With LDA, we obtain for ZrPtGa (space group P6$_3$/mmc) (-0.75% uniaxial strain along [11-20]) a mean atomic volume of 16 A^3/atom.

Calculations on Sc2Cl2I3Br (space group P1) with HSE06+D3 yield a mean atomic volume of 36 A^3/atom.

With SevenNet-l3i5 (machine-learned potential), we obtain for Mg2Cd4TeSSe4 (space group C2/m) a mean atomic volume of 23 A^3/atom.

Calculations on InCu (space group P6$_3$/mmc) with PBEsol yield a mean atomic volume of 18 A^3/atom.

With SevenNet-0 (machine-learned potential), we obtain for GaAl$_3$N$_3$As (space group Cm) (at 2 GPa) a mean atomic volume of 13 A^3/atom.

With WC, we obtain for Y$_2$SSe$_2$ (space group Immm) (-3% biaxial strain in the (100) plane) a mean atomic volume of 25 A^3/atom.

Calculations on Ca$_4$PBr$_5$ (space group C2/m) with MS0 yield a mean atomic volume of 31 A^3/atom.

Calculations on Au$_2$ZnGeTe$_4$ (space group I$\bar{4}$) with PET-OMAD-S (machine-learned potential) yield a mean atomic volume of 29 A^3/atom.

With rVV10, we obtain for 1T-SnSe$_2$ (space group P$\bar{3}$m1) (+2.25% uniaxial strain along [1-100]) a mean atomic volume of 27 A^3/atom. In the lab, unstrained SnSe2 (P-3m1) shows a volume of 25.73 Å³/atom (diffraction).

With PBEsol, we obtain for BaCaS$_2$O$_8$ (space group R$\bar{3}$) a mean atomic volume of 14 A^3/atom.

With PET-MAD-S 1.6 (machine-learned potential), we obtain for Al$_2$SiS (space group I$\bar{4}$2d) (-1% uniaxial strain along [100]) a mean atomic volume of 22 A^3/atom.

Calculations on Hf$_3$ZrC$_2$N$_2$ (space group P4/mmm) with r2SCAN+SOC yield a mean atomic volume of 12 A^3/atom.

Calculations on VTaGe$_4$ (space group C2/m) (at 20 GPa) with PBEsol yield a mean atomic volume of 14 A^3/atom.

With rev-vdW-DF2, we obtain for PdTa$_2$S$_4$Se$_2$ (space group C2/m) a mean atomic volume of 20 A^3/atom.

Calculations on Ti$_4$NO (space group P2/m) with PBEsol yield a mean atomic volume of 12 A^3/atom.

With mBEEF, we obtain for MoAgCu$_2$ (space group Pmm2) a mean atomic volume of 14 A^3/atom.